Formula	Space group	System	Theory	Remark	Result	measured
Ca3Ag2	P4/mbm	-	DFT-PBE	-	cell volume per atom 29 Å³ per atom	-
RbLaTiNbO6	F-43m	on the lattice of KLaTiNbO6	DFT-PBEsol	-	avg. NN distance r$_{NN}$ 2.125 angstrom; Rb-site bond length averaged over the 12 nearest neighbours 2.788 angstrom	-
tetragonal TaW	No. 123	-	DFT-PBE	-	mean density of states in a window of roughly ±0.2 eV centred on E$_{F}$ 0.728 states/eV per atom; average electron speed at the Fermi level 6.550 10⁵ m/s	-
cubic ZrPtGe	No. 216	-	DFT-PBE	-	electron effective mass m* 1.10 m₀	-
trigonal W$_{3}$TaS$_{5}$Se$_{3}$	No. 156	cell parameters taken from W$_{3}$VS$_{5}$Se$_{3}$	optB88-vdW	-	calculated band-gap energy 0.0 eV	-
WSSe	-	two-dimensional crystal	SCAN	-	calculated minimum direct band gap 1.833 eV	-
tetragonal MnCo$_{3}$	No. 123	(001) in-plane biaxial strain of +2%, no out-of-plane cell relaxation	r2SCAN+rVV10	-	calculated band-gap energy 0.0 eV	-
Ge2N2O	Cmc21	-1.5% uniaxial strain along [001]	MACE-MPA-0 (machine-learned potential)	-	strain energy per atom 1.896 meV per atom; axial stress under uniaxial loading (tensile positive) -2.843 GPa	-
monoclinic Ge$_{4}$S$_{5}$Se$_{3}$	No. 8	-	DFT-PBEsol	-	formation energy per atom -0.2 eV atom⁻¹	-
As	Pm-3m	-	DFT-PBE	-	mean density of states in a window of roughly ±0.2 eV centred on E$_{F}$ 0.439 states/eV per atom; average electron speed at the Fermi level 15.77 10⁵ m/s; G$_{VRH}$ 39.21 GPa; polycrystalline Young's modulus (Hill) 101.0 GPa; C11 181.2 GPa; C12 28.50 GPa	As (R-3m): Young's modulus = 39 GPa
trigonal Mo$_{2}$SeTe$_{3}$	No. 156	-	rev-vdW-DF2	-	calculated minimum direct band gap 0.843 eV	-
monoclinic HfMoO$_{5}$	No. 6	-	PET-MAD-S 1.6+D3(BJ) (machine-learned potential)	-	cell volume per atom 13 Å³ per atom	-
Ti2Pd2AlP	R3m	-	DFT-PBE	-	formation energy per atom -0.6 eV atom⁻¹	-
cubic Au$_{2}$Pb	No. 227	(001) in-plane biaxial strain of +2%, no out-of-plane cell relaxation	DFT-r2SCAN	doubtful	strain energy per atom 10.29 meV per atom	-
AuCrS2	#164	using the AuCrSe2 cell parameters	DFT-r2SCAN	-	mean density of states in a window of roughly ±0.2 eV centred on E$_{F}$ 0.164 states/eV per atom; average electron speed at the Fermi level 3.292 10⁵ m/s; degree of spin polarisation around E$_{F}$ 58.01 %; maximum local spin moment 3.300 μ_B	-
trigonal FeCo$_{2}$Ni	No. 156	-	DFT-PBE	-	unscreened plasma frequency along c 5.063 eV; directionally averaged resistivity–mean free path product 7.767 10⁻¹⁶ Ω m²; basal-plane ρλ 7.131 10⁻¹⁶ Ω m²; c-axis resistivity–mean free path product 9.453 10⁻¹⁶ Ω m²	-
TaNbN2	P-6m2	+2.4% biaxial strain in the (10-10) plane	DFT-PBEsol	-	cell volume per atom 11 Å³ per atom	-
NaSc2FeO6	#148	using the NaLa2FeO6 cell parameters	DFT (LDA)	-	net magnetic moment μ 0.3 μB per atom	-
monoclinic In$_{3}$AlGaAs$_{5}$	No. 8	under uniaxial strain of +1% in the [010] direction	DFT-PBEsol	-	cell volume per atom 26 Å³ per atom	-
brannerite CdV$_{2}$O$_{6}$	-	biaxially strained by +1% in the (010) plane	DFT-PBEsol	-	hole effective mass (harmonic mean over directions) 1.127 m₀; strain energy per atom 0.785 meV per atom; ⟨σ$_{∥}$⟩ (tension positive) 1.214 GPa	-
orthorhombic GeSi$_{2}$O$_{6}$	No. 21	-	HSE06@PBE	-	calculated band-gap energy 6.4 eV	-
rhombohedral InGaNAs	No. 160	biaxially strained by -3% in the (0001) plane	DFT-PBE	-	strain perpendicular to the (0001) plane 1.792 %	-
rhombohedral PbSb$_{2}$O$_{6}$	No. 166	at a pressure of 4.5 GPa	B3LYP	-	calculated minimum direct band gap 3.938 eV	-
B20 CoSi	-	-	DFT-PBE	without LO-TO splitting	highest optical phonon frequency at Γ 425 1/cm	highest zone-centre phonon = 420 cm⁻¹ (single crystal, infrared reflectivity)